When NbTaZr in I4mm (using the TiTaNb cell parameters) is calculated with GGA-PBEsol, the resistivity ρ at 300 K is 39.8 μΩ cm. When Be2HgZnTe4 in P3m1 is calculated with GGA-PBEsol, the enthalpy of formation is -0.24 eV/atom. We ran SCAN+rVV10 on BaPbIn2N2 in Imma and found that its electronic density of states near the Fermi level (within about 0.4 eV) is 0.292 states/eV per atom. We ran r²SCAN on Co4Rh in I4/m and found that its electronic density of states near the Fermi level (within about 0.4 eV) is 0.828 states/eV per atom, its spin polarization near the Fermi level is -64.54 % and its largest atomic spin magnetic moment is 2.017 μ_B. When Ge2SSe3 in Pmn2_1 is calculated with GGA-PBEsol (remark: doubtful: it includes the strain energy of another functional's geometry), the enthalpy of formation is -0.17 eV/atom. We ran r²SCAN on Cs2O5P2S in Imm2 (-2% equibiaxial strain in (001)) and found that its cell length a is 6.661 Å, its b-axis lattice constant is 8.375 Å, its lattice constant c is 8.315 Å, its D_calc is 3.149 g/cm3, its nearest-neighbor distance averaged over all atoms is 1.937 Å and its minimum first-shell distance around S is 2.137 Å. We ran HSE on Hf4S5Te3 in P3m1 (remark: doubtful: it includes the strain energy of another functional's geometry) and found that its enthalpy of formation is -1.44 eV/atom. When GaO3Sb in Pcca is calculated with GGA-PBEsol, the enthalpy of formation is -1.59 eV/atom. When Co3Fe2Ge in P-3m1 (-3% strain applied along the [0001] axis) is calculated with MS-PBEl, the total magnetic moment per atom is 1.77 Bohr magnetons per atom. We ran HSE12 on molybdenum monocarbide in Cmcm (at 8 GPa) and found that its lowest q = 0 optical phonon frequency ν_opt (minus sign if imaginary) is 141.2 1/cm. When Cs2SnHgBr6 in R-3 (+3.6% biaxial strain in the (0001) plane, other dimensions held) is calculated with MACE-MPA-0+D3(BJ) (machine-learned potential) (remark: doubtful), the elastic strain energy is 15.51 meV atom⁻¹ and the mean biaxial stress (tension positive) is 1.690 GPa. When AsCoNi in P4/nmm is calculated with HSE, the theoretical VBM–CBM gap is 0.00 eV. We ran rev-vdW-DF2 on FePd2Rh in I-4m2 (at 4 GPa) and found that its total magnetic moment per atom is 0.93 Bohr magnetons per atom. When HfZn3 in P6_3/mmc is calculated with GGA-PBEsol, the resistivity ρ at 300 K is 34.8 μΩ cm. When BO4V in I4_1/amd is calculated with LDA, the stiffness matrix element C13 is 183.0 GPa, the stiffness matrix element C33 is 695.8 GPa, the stiffness matrix element C44 is 194.4 GPa, the Poisson's ratio (Voigt–Reuss–Hill average) is 0.241, the v_L (polycrystal) is 11.01 km s⁻¹ and the transverse elastic wave velocity in the polycrystal is 6.432 km s⁻¹. When Br2CaZn in R-3m is calculated with LDA (remark: doubtful: it relaxed to a cell whose proportions differ from the given one's by over 8%; without LO-TO splitting), the maximum zone-center phonon frequency (no LO-TO splitting) is 248 1/cm. We ran r2SCAN+D4 on Au2GaAlO4 in P-6m2 and found that its average electron effective mass is 0.55 m₀. When GaN4PZn2 in I-4 is calculated with GGA-PBEsol, the lowest q = 0 optical phonon frequency ν_opt (minus sign if imaginary) is 169.1 1/cm, the average ε_∞ is 5.568, the directionally averaged long-wavelength refractive index is 2.360 and the extraordinary minus ordinary refractive index is -0.014. We ran LDA on 3R graphite (carbon) (-1% strain applied along the [11-20] axis) (remark: without LO-TO splitting) and found that its maximum zone-center phonon frequency (no LO-TO splitting) is 1621 1/cm. Experimentally, unstrained C (diamond, Fd-3m) has a highest zone-centre phonon of 1332 cm⁻¹ (single crystal, T2g, Raman). When GaHf2N in R3m (at 10 GPa) is calculated with GGA-PBEsol, the electronic density of states near the Fermi level (within about 0.2 eV) is 0.330 states/eV per atom, the mean Fermi speed is 5.235 10⁵ m/s, the directionally averaged bare plasma frequency is 4.332 eV, the in-plane Drude plasma frequency is 4.713 eV, the Drude ħω_p (c-axis component) is 3.446 eV and the orientationally averaged ρλ figure of merit is 15.33 10⁻¹⁶ Ω m². We ran PBEsol+D3 on ClFILa in R3m (+0.75% equibiaxial strain in (0001)) and found that its elastic strain energy is 1.171 meV atom⁻¹ and its mean biaxial stress (tension positive) is 0.961 GPa. When Pt3Ag in C2/m is calculated with GGA-PBEsol, the atomic volume is 15.3 Å3/atom. Measurements on Pt3Ag (Pm-3m) find a volume of 14.83 Å³/atom (diffraction). We ran HSE on CdHg2Zn3Te6 in P3m1 and found that its theoretical VBM–CBM gap is 0.82 eV. We ran GGA-PBEsol on CuHf2Zr in P4/mmm and found that its electronic density of states near the Fermi level (within about 0.2 eV) is 0.814 states/eV per atom, its mean Fermi speed is 2.750 10⁵ m/s, its Voigt–Reuss–Hill shear modulus is 51.36 GPa, its VRH-averaged elastic modulus E is 134.8 GPa, its stiffness matrix element C11 is 196.4 GPa and its stiffness matrix element C12 is 63.42 GPa. We ran BLYP on AgO4VZn in I-4 (remark: doubtful: it includes the strain energy of another functional's geometry) and found that its enthalpy of formation is -1.79 eV/atom. When Cu2Pt in P-62m is calculated with r2SCAN+rVV10, the atomic volume is 13.1 Å3/atom. We ran rev-vdW-DF2 on S2Se2Te2Ti3 in P3m1 and found that its enthalpy of formation is -1.18 eV/atom. When cubic gallium arsenide is calculated with GGA-PBEsol, the atomic volume is 22.7 Å3/atom. When it is measured, the volume is 22.59 Å³/atom (diffraction). When Ta2NbPtS8 in Pmm2 is calculated with rVV10 (remark: without LO-TO splitting), the maximum zone-center phonon frequency (no LO-TO splitting) is 372 1/cm. When AuGe2MgSr in I-4m2 is calculated with HSE, the theoretical VBM–CBM gap is 0.00 eV. We ran PET-OMat-S (machine-learned potential) on Al4BiGaP4 in R3m (remark: without LO-TO splitting) and found that its maximum zone-center phonon frequency (no LO-TO splitting) is 441 1/cm. When Ni8Pd in I4/mmm is calculated with r2SCAN+rVV10, the atomic volume is 11.0 Å3/atom.